DFT results

| formula | space group | case | theory | remark | result | experiment |
|---|---|---|---|---|---|---|
| B4As3P | Cm | - | r2SCAN | - | G_VRH 146.5 GPa; E_Hill 331.1 GPa; maximum zone-centre vibrational frequency of the computational cell 748.5 cm-1; ΔH_mix relative to BP (P63mc) and BAs (P63mc) 13.22 meV atom⁻¹; Poisson's ratio (Voigt–Reuss–Hill average) 0.130; Vickers hardness (empirical model) 22.12 GPa | - |
| Hf2ZrTe5Se | Cm | - | HSEsol | - | calculated energy band gap 0.00 eV | - |
| Ca2MnN2 | C2/m | - | r2SCAN | without LO-TO splitting | highest Γ-point phonon frequency 678 cm-1 | - |
| MgCdGe2P4 | I-4 | on the lattice of MgCdSi2P4 | HSE06 | - | calculated energy band gap 1.99 eV | - |
| InGa3NSb3 | P3m1 | - | PBEsol | - | lowest zone-center optical phonon frequency (negative if imaginary) -80.60 cm-1 | - |
| AlB2-type NbB2 | - | -1.6% biaxial strain in the (10-10) plane | PBEsol | - | calculated energy band gap 0.00 eV | unstrained NbB2 (AlB2 type, P6/mmm): band gap 0 eV (a metal, no gap) |
| Ti6InBi | P-6m2 | - | PBEsol | - | average DOS within approximately ±0.2 eV of the Fermi level 1.189 states/eV per atom | - |
| B1 InN | - | -1% uniaxial strain along [111] | r2SCAN | without LO-TO splitting | highest Γ-point phonon frequency 289 cm-1 | InN (F-43m): highest zone-centre phonon 457 cm⁻¹ (film, Raman scattering) |
| Sc2Br4ICl | Cm | - | r2SCAN+rVV10 | - | calculated energy band gap 2.83 eV | - |
| Ba2Cd2Au4ZnAg | C222 | - | PBEsol | doubtful | average DOS within approximately ±0.2 eV of the Fermi level 0.400 states/eV per atom | - |
| ordered Mg0.5Zn1.5Ag | P6/mmm | - | HISS | - | compression modulus 76 GPa | - |
| RbTaAs2 | I-42d | on the lattice of KTaAs2 | HSEsol | - | calculated energy band gap 0.80 eV | - |
| ordered AlP0.5Sb0.5 | P-4m2 | -1% biaxial strain in the (110) plane | PBEsol on HSE06 bands with spin–orbit coupling | doubtful | average hole mobility in the strained plane at 300 K 700.4 cm²/Vs | - |
| RbZn2BO3Br2 | R32 | - | r2SCAN | - | effective mass of electrons 0.44 mₑ | - |
| HgSb2S2Cl2 | C2/m | - | r2SCAN | - | E_f -0.52 eV per atom | - |
| Th4N4I3Br | I4mm | - | r2SCAN | - | hole effective mass (harmonic mean over directions) 1.083 mₑ | - |
| CaGeO | P4/nmm | - | SCAN | - | E_f -1.86 eV per atom | - |
| CdZn5STe5 | Cm | - | rev-vdW-DF2 | - | V/N 28.8 A^3/atom | - |
| RuCoAl | Cmcm | - | PBEsol | - | V/N 12.5 A^3/atom | - |
| In3Al2AsSb4 | R3m | -2% biaxial strain in the (10-10) plane | SevenNet-0 (machine-learned potential) | - | total energy per atom referenced to zero strain 5.066 meV atom⁻¹; mean biaxial stress (tension positive) -1.249 GPa | - |
| CaZrO3 | R-3c | - | LDA | - | mean electronic dielectric constant ε_∞ 4.652; n_∞ (orientational average) 2.157; optical birefringence (extraordinary minus ordinary) -0.040 | CaZrO3 (orthorhombic perovskite, Pnma): refractive index 2.06 (at 589 nm, greatest principal value) |
| Y2CN2O2 | P63/mmc | - | mBEEF | doubtful: it includes the strain energy of another functional's geometry | E_f -2.46 eV per atom | - |
| ordered GaP0.6Sb0.4 | R3m | - | SevenNet-0 (machine-learned potential) | - | V/N 23.9 A^3/atom | - |
| Cs4Na2Li2TeSe3 | Fmm2 | - | r2SCAN+D3(BJ) | doubtful: it includes the strain energy of another functional's geometry | ΔH_mix relative to Cs2NaLiTe2 (P-4m2) and Cs2NaLiSe2 (P-4m2) 9.856 meV atom⁻¹ | - |